First-principles data

compound & symmetry & system & method & remark & result & measured \\
\hline
RbCd2BO3Br2 & R32 & on the lattice of RbZn2BO3Br2 & HSE06 & - & calculated energy band gap 4.0 eV & - \\
intermetallic BaCu$_2$ & P6/mmm & - & HSEsol & - & calculated energy band gap 0.0 eV & - \\
DyNi2O6 & P-31m & - & PBEsol+DMFT & 4f levels left out & calculated energy band gap 0.0 eV & - \\
Ti4Fe & I4/m & -0.8% biaxial strain in the (001) plane & MACE-MPA-0 (machine-learned potential) & - & volume 15 A^3/atom & - \\
TiMo$_3$S$_4$Te$_4$ & P3m1 & - & OFR2 & - & DOS near E$_F$ (about ±0.4 eV) 0.347 states/eV per atom & - \\
ScSeCl & Pmmn & - & LDA & without LO-TO splitting & highest-frequency Γ mode without LO–TO splitting 324 cm^-1 & - \\
Al$_4$CO$_4$ & Cmc2$_1$ & - & PBEsol+D3(BJ) & - & calculated E$_g$ (direct) 3.949 eV & - \\
Li2NbAsO6 & R-3 & - & r2SCAN & - & electron band mass 0.78 m_e & - \\
strontium niobium oxide SrNb$_2$O$_6$ & C2/m & - & MACE-MPA-0 (machine-learned potential) & without LO-TO splitting & highest-frequency Γ mode without LO–TO splitting 794 cm^-1 & - \\
Hf$_4$InPC$_2$ & P$\bar{6}$m2 & - & TM & - & DOS near E$_F$ (about ±0.2 eV) 0.382 states/eV per atom & - \\
ScAg & Cmcm & - & optB88-vdW & - & volume 20 A^3/atom & ScAg (Pm-3m): volume = 19.86 Å³/atom (diffraction) \\
intermetallic InGa$_2$Zn & R$\bar{3}$m & - & PET-MAD-S 1.6 (machine-learned potential) & - & formation energy 0.1 eV/atom & - \\